PBEsol run on Al2O3 [R3m], +1.2% strain applied along the [0001] axis finished: calculated smallest direct gap = 4.119 eV [observed: unstrained Al2O3 (α (sapphire), R-3c): band gap = 8.8 eV]
PBE0 run on double perovskite ReSr2LiO6 [Fm-3m], +2% strain applied along the [111] axis finished: calculated smallest direct gap = 3.904 eV
HSE06 run on AlInPSb [R3m], -2% equibiaxial strain in (0001) finished: calculated smallest direct gap = 0.804 eV
LDA run on TiCuKN2 [P-4m2], -0.5% equibiaxial strain in (001) finished: calculated smallest direct gap = 1.390 eV
GW (G₀W₀@PBEsol) run on 4H-SiC [P63mc] finished: calculated smallest direct gap = 4.277 eV [observed: SiC (3C, F-43m): smallest direct gap = 5.8 eV (X5v-X1c critical point transition, assigned with band calculation, reflectivity)]
PBEsol run on SnO2 [Fd-3m] finished: calculated smallest direct gap = 1.597 eV [observed: SnO2 (P42/mnm): band gap = 3.5 eV (approximate)]
GW (G₀W₀@PBE) run on rock-salt KCl [Fm-3m] finished: calculated smallest direct gap = 8.178 eV [observed: band gap = 8.7 eV]
r²SCAN run on TiO2 [P42/nmc] finished: calculated smallest direct gap = 2.967 eV [observed: TiO2 (anatase, I41/amd): smallest direct gap = 3.5 eV]
rev-vdW-DF2 run on ScGeBi3S7 [P3m1] finished: calculated smallest direct gap = 0.893 eV
r2SCAN+rVV10 run on CuY2CsS4 [Cmcm] finished: calculated smallest direct gap = 1.236 eV
HSEsol run on wurtzite AlP finished: calculated smallest direct gap = 3.179 eV [observed: AlP (cubic, F-43m): smallest direct gap = 3.6 eV (4.2 K, at Γ point)]
rVV10 run on ScLuO3 [P3m1] finished: calculated smallest direct gap = 4.032 eV
HSE06@PBE run on HAlO2 [Pnnm] finished: calculated smallest direct gap = 7.919 eV
HSE06 run on SiO2 [Fd-3m] finished: calculated smallest direct gap = 7.098 eV [observed: SiO2 (P42/mnm): optical gap = 8.75 eV (single crystal, 290 K, optical absorption threshold)]
PBE run on Hg2Mg2TeSe3 [R3m] finished: calculated smallest direct gap = 0.173 eV
PBE run on Be2NaBO3F2 [R32] finished: calculated smallest direct gap = 5.645 eV
HSE06 run on SnZrS4, freestanding sheet, cell parameters taken from ZrSnSe4 finished: calculated smallest direct gap = 1.652 eV
GFN1-xTB (tight binding) run on WS2, freestanding sheet, biaxially strained in plane by +2% finished: calculated smallest direct gap = 1.836 eV
PBE run on ordered Sn0.125Si0.875C [Pm], +0.75% equibiaxial strain in (001) finished: calculated smallest direct gap = 1.637 eV
HSE06@PBE run on trigonal YOF, initial structure: C2/m finished: calculated smallest direct gap = 6.786 eV [observed: band gap = 7.2 eV (powder)]
HSE06@PBE run on LaCsSb2O7 [P4/mmm] finished: calculated smallest direct gap = 1.898 eV
PBE0@PBE run on Zn2MgO3 [P3m1], +1.5% equibiaxial strain in (0001) finished: calculated smallest direct gap = 3.605 eV [observed: Zn2MgO3 (alloy, P63mc): band gap = 3.99 eV (film, optical transmission)]
r2SCANh run on ordered GaSb0.25As0.75 [P-43m] finished: calculated smallest direct gap = 0.612 eV [observed: GaSb0.25As0.75 (alloy, F-43m): band gap = 1.08 eV (film, 300 K, photoemission)]
HSE06 run on GaBN2 [Pmm2] finished: calculated smallest direct gap = 3.683 eV